DFT (PBEsol) gives VRuSi in #216 a volume per atom of 15 Å^3/atom.
vdW-DF-cx predicts that W2Mo2SSe7 in P3m1 has a theoretical E_g (direct) of 1.304 eV.
DFT (PBEsol) predicts that a 2D sheet of zinc aluminum selenide (fixed ZnAl2S4 cell) has a valence band maximum below the vacuum level of 4.2 eV.
DFT (PBEsol) predicts that Cd2PI in #160 (biaxial ε_∥ = -0.75%, (0001) plane) has a volume per atom of 30 Å^3/atom.
DFT-LDA predicts that GeCo in #221 (FM) has a net magnetization of 0.4 μB/atom.
PET-OMAD-S (machine-learned potential) predicts that Sn3C2Ge in #119 has a volume per atom of 20 Å^3/atom.
DFT (PBEsol) gives InTaO4 in P-4m2 a volume per atom of 11 Å^3/atom. Experimentally, InTaO4 (P2/c) has a volume of 11.98 Å³/atom (diffraction).
PBE+U gives Ba3LaMn2O8 in #38 a largest on-site spin moment of 3.650 μ_B.
GFN1-xTB (tight binding) predicts that Ga5AlP6 in #156 (shear strain of +2.25% between the [0001] and [1-100] directions) has a ΔE vs. the undeformed cell of 1.151 meV per atom and a shearing stress (τ) of 0.741 GPa.
PET-OMAD-S (machine-learned potential) predicts that Ga5AlSb6 in P3m1 has an E_form of -0.1 eV/atom.
DFT (PBE) predicts that Na6Cl5Br in #65 has a conduction-band effective mass of 0.39 m0.
GW (G₀W₀@PBE) gives GeSi3 in #156 (biaxial ε_∥ = +1.2%, (0001) plane) a theoretical E_g (direct) of 0.998 eV.
HSE06@PBE gives Na2HgI4 in #82 (biaxial ε_∥ = +2%, (001) plane) a theoretical VBM–CBM gap of 3.2 eV.
TPSS predicts that Zr2Rh4AlBi in #166 has an electronic density of states near the Fermi level (within about 0.2 eV) of 0.398 states/eV per atom.
DFT (PBE) predicts that half-Heusler ScNiSb in #216 has a VRH Poisson's ratio of 0.237, a longitudinal acoustic velocity (polycrystalline average) of 5.408 km s⁻¹, an isotropic aggregate V_S of 3.176 km s⁻¹ and a Debye temperature from elastic constants of 392.1 K.
r²SCAN+rVV10 predicts that Mo2SSe3 in #164 (biaxial ε_∥ = -0.75%, (0001) plane) has a directional harmonic mean hole mass ⟨1/m_h*⟩⁻¹ of 1.095 m0.
PET-MAD-S 1.6 (machine-learned potential) gives ScBN2 in #156 a minimum optical phonon frequency ω_min at the Γ point (imaginary modes negative) of -171.4 cm-1.
SevenNet-l3i5 (machine-learned potential) gives MgScCH in #123 a Hill-averaged shear modulus G_H of 87.43 GPa, a Hill Young's modulus E_H of 210.9 GPa, an elastic tensor component C11 of 238.2 GPa, an elastic tensor component C12 of 96.90 GPa, an elastic tensor component C13 of 37.79 GPa and an elastic tensor component C33 of 258.0 GPa.
DFT-LDA predicts that BaAl4 in #139 has a cell length a of 4.477 Å, a cell length c of 11.18 Å, a density ρ of 3.635 g/cc, a ⟨d_NN⟩ of 2.815 Å, a distance from barium to the closest atom in its first coordination shell of 3.431 Å and a maximum distance from Ba to its first-shell neighbors of 3.581 Å. In the lab, BaAl4 (I4/mmm) shows a = 4.53 Å (tetragonal) and a density of 3.54 g/cm³ (X-ray density).
GW (G₀W₀@PBE) gives K3SI in #146 a theoretical VBM–CBM gap of 3.5 eV.
HSE06@PBE predicts that SnSi4C5 in #156 (+1.5% equibiaxial strain in (0001), other strain components zero) has a theoretical VBM–CBM gap of 1.9 eV.
HSE06 hybrid DFT predicts that PbLa2TiO6 in #155 (under 6 GPa) has a theoretical E_g (direct) of 2.461 eV.
DFT (PBE) predicts that SnGeSi4N8 in #6 (+1% equibiaxial strain in (001), other strain components zero) has a ⟨d_NN⟩ of 1.777 Å, a distance from germanium to the closest atom in its first coordination shell of 1.882 Å and a maximum distance from Ge to its first-shell neighbors of 1.915 Å.
DFT (PBE) predicts that PbFCl-type CaFCl (biaxial ε_∥ = +2.4%, (100) plane) has a minimum optical phonon frequency ω_min at the Γ point (imaginary modes negative) of 111.6 cm-1, a mean clamped-ion dielectric constant of 2.973 and a long-wavelength refractive index n_∞ averaged over polarisation directions of 1.724. In the lab, unstrained CaFCl (P4/nmm) shows a refractive index of 1.668 (at 589 nm, in the basal plane).